Calculated properties

When NbCo2Fe in P4/mmm is calculated with rVV10 (remark: not the ground state), the c12 is 143.8 GPa, the c13 is 167.4 GPa, the c33 is 272.6 GPa, the c44 is 107.0 GPa, the largest on-site spin moment is 2.767 μB and the E_MCA (positive: easy axis, negative: easy plane) is 0.009 meV atom⁻¹. We ran GGA-PBEsol on NbRuCoAl in F-43m and found that its c12 is 189.0 GPa, its c44 is 113.5 GPa, its largest on-site spin moment is 0.817 μB, its Voigt-Reuss-Hill Poisson ratio ν_VRH is 0.334, its longitudinal acoustic velocity (polycrystalline average) is 6.293 km s⁻¹ and its transverse acoustic velocity vT in polycrystalline form is 3.143 km s⁻¹. When MnIrCoPb in F-43m (at the lattice parameters of MnIrCoGe) is calculated with r²SCAN, the c12 is 342.1 GPa, the c44 is 153.1 GPa, the largest on-site spin moment is 3.540 μB, the Voigt-Reuss-Hill Poisson ratio ν_VRH is 0.386, the longitudinal acoustic velocity (polycrystalline average) is 5.471 km s⁻¹ and the transverse acoustic velocity vT in polycrystalline form is 2.355 km s⁻¹. We ran r²SCAN on B2 FeRh in Pm-3m and found that its c12 is 178.1 GPa, its c44 is 105.7 GPa, its largest on-site spin moment is 3.382 μB, its Voigt-Reuss-Hill Poisson ratio ν_VRH is 0.327, its longitudinal acoustic velocity (polycrystalline average) is 5.846 km s⁻¹ and its transverse acoustic velocity vT in polycrystalline form is 2.965 km s⁻¹. In experiments on FeRh (Pm-3m), the ordered moment is 3 μB (CsCl structure, for Fe, neutron scattering). When MnFe2Al in F-43m is calculated with GGA-PBEsol (remark: not the ground state), the c12 is 131.4 GPa, the c44 is 129.5 GPa, the largest on-site spin moment is 2.554 μB, the Voigt-Reuss-Hill Poisson ratio ν_VRH is 0.348, the longitudinal acoustic velocity (polycrystalline average) is 5.359 km s⁻¹ and the transverse acoustic velocity vT in polycrystalline form is 2.590 km s⁻¹. We ran optPBE-vdW on MnGa2 in P4/mmm and found that its c12 is -2.68 GPa, its c13 is 47.63 GPa, its c33 is 264.2 GPa, its c44 is 59.49 GPa, its largest on-site spin moment is 1.627 μB and its Voigt-Reuss-Hill Poisson ratio ν_VRH is 0.233. When MnAl2 in P4/mmm is calculated with GGA-PBEsol, the c12 is 8.58 GPa, the c13 is 46.17 GPa, the c33 is 307.1 GPa, the c44 is 76.65 GPa, the largest on-site spin moment is 1.390 μB and the Voigt-Reuss-Hill Poisson ratio ν_VRH is 0.212. When Fe2Sn in P-3m1 is calculated with r²SCAN, the c12 is 79.04 GPa, the c13 is 70.51 GPa, the c33 is 187.6 GPa, the c44 is 42.05 GPa, the largest on-site spin moment is 2.758 μB and the Voigt-Reuss-Hill Poisson ratio ν_VRH is 0.345. We ran GGA-PBEsol on NbFe3 in Pm-3m (at the lattice parameters of VFe3) and found that its c12 is 319.7 GPa, its c44 is 200.3 GPa, its largest on-site spin moment is 0.815 μB, its Voigt-Reuss-Hill Poisson ratio ν_VRH is 0.335, its longitudinal acoustic velocity (polycrystalline average) is 7.436 km s⁻¹ and its transverse acoustic velocity vT in polycrystalline form is 3.705 km s⁻¹. When TiCoNi2 in P4/mmm is calculated with GGA-PBEsol, the c12 is 178.8 GPa, the c13 is 162.9 GPa, the c33 is 324.4 GPa, the c44 is 149.7 GPa, the largest on-site spin moment is 0.514 μB and the Voigt-Reuss-Hill Poisson ratio ν_VRH is 0.278. When TiFePd2 in I4/mmm is calculated with r²SCAN (remark: doubtful), the c12 is 160.8 GPa, the c13 is 129.9 GPa, the c33 is 278.9 GPa, the c44 is 97.39 GPa, the largest on-site spin moment is 3.051 μB and the Voigt-Reuss-Hill Poisson ratio ν_VRH is 0.305. We ran GGA-PBEsol on Ni2Au in P-3m1 (at the lattice parameters of Rh2Au) and found that its c12 is 94.28 GPa, its c13 is 46.29 GPa, its c33 is 96.51 GPa, its c44 is 22.20 GPa, its largest on-site spin moment is 0.706 μB and its Voigt-Reuss-Hill Poisson ratio ν_VRH is 0.331. We ran r²SCAN on TiFe2In in P4/mmm (remark: doubtful: it relaxed to a cell whose proportions differ from the given one's by over 8%) and found that its c12 is 99.76 GPa, its c13 is 94.42 GPa, its c33 is 115.5 GPa, its c44 is 91.62 GPa, its largest on-site spin moment is 2.667 μB and its M_orb for the most magnetic atomic species is 0.083 μB. We ran GGA-PBEsol on MgMnRhPt in F-43m and found that its c12 is 129.4 GPa, its c44 is 105.3 GPa, its largest on-site spin moment is 3.613 μB, its Voigt-Reuss-Hill Poisson ratio ν_VRH is 0.295, its longitudinal acoustic velocity (polycrystalline average) is 4.886 km s⁻¹ and its transverse acoustic velocity vT in polycrystalline form is 2.633 km s⁻¹. When TiFeCoGe in F-43m is calculated with r²SCAN, the c12 is 174.3 GPa, the c44 is 122.5 GPa, the largest on-site spin moment is 0.890 μB, the Voigt-Reuss-Hill Poisson ratio ν_VRH is 0.320, the longitudinal acoustic velocity (polycrystalline average) is 6.276 km s⁻¹ and the transverse acoustic velocity vT in polycrystalline form is 3.231 km s⁻¹. When CrCd3 in Pm-3m is calculated with WC (remark: not the ground state), the c12 is 67.73 GPa, the c44 is 44.43 GPa, the largest on-site spin moment is 3.927 μB, the Voigt-Reuss-Hill Poisson ratio ν_VRH is 0.346, the longitudinal acoustic velocity (polycrystalline average) is 3.587 km s⁻¹ and the transverse acoustic velocity vT in polycrystalline form is 1.739 km s⁻¹. We ran r²SCAN on MnRu2Sb in Fm-3m and found that its c12 is 154.6 GPa, its c44 is 123.7 GPa, its largest on-site spin moment is 3.837 μB, its Voigt-Reuss-Hill Poisson ratio ν_VRH is 0.284, its longitudinal acoustic velocity (polycrystalline average) is 5.816 km s⁻¹ and its transverse acoustic velocity vT in polycrystalline form is 3.196 km s⁻¹. As measured, it has an ordered moment of 4.4 μB (for Mn, neutron diffraction). We ran r²SCAN on MnPtCoAl in F-43m and found that its c12 is 151.9 GPa, its c44 is 128.1 GPa, its largest on-site spin moment is 3.646 μB, its Voigt-Reuss-Hill Poisson ratio ν_VRH is 0.295, its longitudinal acoustic velocity (polycrystalline average) is 5.364 km s⁻¹ and its transverse acoustic velocity vT in polycrystalline form is 2.894 km s⁻¹. We ran GGA-PBEsol on Ti2FeIr in P4/mmm and found that its c12 is 130.9 GPa, its c13 is 170.6 GPa, its c33 is 316.5 GPa, its c44 is 79.66 GPa, its largest on-site spin moment is 0.930 μB and its E_MCA (positive: easy axis, negative: easy plane) is 0.057 meV atom⁻¹. We ran GGA-PBEsol on Fe2MnPd in Fm-3m and found that its c12 is 127.8 GPa, its c44 is 90.50 GPa, its largest on-site spin moment is 2.683 μB, its Voigt-Reuss-Hill Poisson ratio ν_VRH is 0.317, its longitudinal acoustic velocity (polycrystalline average) is 5.092 km s⁻¹ and its transverse acoustic velocity vT in polycrystalline form is 2.634 km s⁻¹. When MgCoIrSn in F-43m is calculated with GGA-PBEsol, the c12 is 157.8 GPa, the c44 is 101.8 GPa, the largest on-site spin moment is 0.356 μB, the Voigt-Reuss-Hill Poisson ratio ν_VRH is 0.368, the longitudinal acoustic velocity (polycrystalline average) is 4.576 km s⁻¹ and the transverse acoustic velocity vT in polycrystalline form is 2.088 km s⁻¹. We ran r²SCAN on quaternary Heusler MnRhCoSn and found that its c12 is 135.6 GPa, its c44 is 106.2 GPa, its largest on-site spin moment is 3.752 μB, its Voigt-Reuss-Hill Poisson ratio ν_VRH is 0.303, its longitudinal acoustic velocity (polycrystalline average) is 5.250 km s⁻¹ and its transverse acoustic velocity vT in polycrystalline form is 2.789 km s⁻¹. We ran GGA-PBEsol on CoAu2Pd in P4/mmm and found that its c12 is 157.3 GPa, its c13 is 175.1 GPa, its c33 is 218.8 GPa, its c44 is 90.07 GPa, its largest on-site spin moment is 1.827 μB and its E_MCA (positive: easy axis, negative: easy plane) is -0.083 meV atom⁻¹. We ran GGA-PBEsol on MnB2 in P6/mmm (remark: not the ground state) and found that its c12 is 177.9 GPa, its c13 is 136.7 GPa, its c33 is 421.3 GPa, its c44 is 149.7 GPa, its largest on-site spin moment is 1.671 μB and its Voigt-Reuss-Hill Poisson ratio ν_VRH is 0.231. Experimentally, MnB2 (P6/mmm) has an ordered moment of 2.6 μB (powder, for Mn, neutron diffraction).